Calculated properties

We ran DFT-HSE06 on CaLa2Pt2 (100) (space group P4/mbm, #127) (7.9 Å film) and found that its density of states within about 0.2 eV of the Fermi energy is 0.697 states/eV per atom. We ran rSCAN on a substitutional Si impurity at the O site (4-fold site) in post-perovskite MgGeO3 (space group Cmcm, #63) (1 in 30) and found that its theoretical E_LUMO − E_HOMO is 1.378 eV. When Fe4Co (010) (space group Fmmm, #69) (5.9 Å film) is calculated with PBEsol+DMFT, the maximum dynamically screened moment of a d shell in the paramagnetic state is 2.354 Bohr magnetons and the highest instantaneous on-site magnetic moment of the d electrons is 2.657 Bohr magnetons. When Ti4AuZnC2 (11-20) (space group P-6m2, #187) (6.1 Å film) is calculated with DFT-HSE06, the E_vac − EF is 3.26 eV. We ran HSEsol on the (010) surface of Zr3CoBi (space group P21/m) (7.9 Å film) and found that its E_vac − EF is 3.65 eV. We ran r2SCAN+rVV10 on Te substituting for V in alpha-V2O5 (space group Pmmn) (1 in 8) and found that its theoretical widest gap in the density of states around EF is 1.152 eV and its theoretical E_LUMO − E_HOMO is 0.000 eV. Experiment gives undoped V2O5 (orthorhombic layered (Pmmn)) an optical gap of 2.3 eV (single crystal, 300 K, transmission EELS). When a substitutional Hg impurity at the Na site (7-fold site) in cryolite-type Na3VF6 (8.33% Hg) is calculated with r2SCAN+D3(BJ), the net spin magnetization integrated over the cell is 7 Bohr magnetons and the maximum site-projected spin moment is 1.494 Bohr magnetons. When a substitutional Br impurity at the Se site (next to 3 Ag and 1 Cr) in SrAgCrSe3 (space group P2_1/m, #11) (8.33% Br) is calculated with DFT-PBEsol (remark: doubtful: the moment doesn't fit the electron count, so bands are partly filled on this k-mesh), the net spin magnetization integrated over the cell is 12.78 Bohr magnetons and the maximum site-projected spin moment is 3.240 Bohr magnetons. When a neutral Cs vacancy in CsCO3 (space group R-3c) (40-atom cell) is calculated with DFT-r2SCAN (remark: doubtful: the moment doesn't fit the electron count, so bands are partly filled on this k-mesh), the net spin magnetization integrated over the cell is 3.265 Bohr magnetons and the maximum site-projected spin moment is 0.246 Bohr magnetons. We ran DFT-PBEsol on YScCu (space group P4/nmm) and found that its elastic constant C33 is 110.0 GPa, its elastic constant C44 is 21.36 GPa, its νH is 0.357, its longitudinal wave speed cL in a polycrystal is 4.363 km/s, its vt (polycrystal) is 2.057 km/s and its Debye temperature (elastic) is 246.6 K. When Ta3Mo (100) (space group I4/mmm, #139) (4.6 Å film) is calculated with DFT (LDA), the density of states within about 0.2 eV of the Fermi energy is 1.419 states/eV per atom. We ran GW (G0W0 from r2SCAN) on Sc2Zn2O5 (space group R3m, #160) and found that its theoretical widest gap in the density of states around EF is 4.241 eV and its theoretical E_LUMO − E_HOMO is 4.241 eV. We ran DFT-HSE06 on P substituting for S (site 2 of 5) in a sheet of ZrSn4S10 (1 in 20) (remark: doubtful) and found that its E_vac − E_VBM is 6.80 eV. We ran HSE12s on an ultrathin sheet of Hf2ZrTiSe8 (space group C2/m, #12) (1 layer) and found that its E_vac − E_VBM is 6.01 eV. We ran DFT-r2SCAN on ScPd4Au3 (100) (space group I4/mmm, #139) (8.2 Å film) and found that its average distance from each atom to its closest neighbor is 2.745 Å, its extent of the slab's atomic coordinates along the surface normal is 6.268 Å and its smallest interatomic separation is 2.686 Å. When ScPoBr (space group Pmmn, #59) is calculated with rVV10, the cell volume per atom is 32.2 Å3/atom.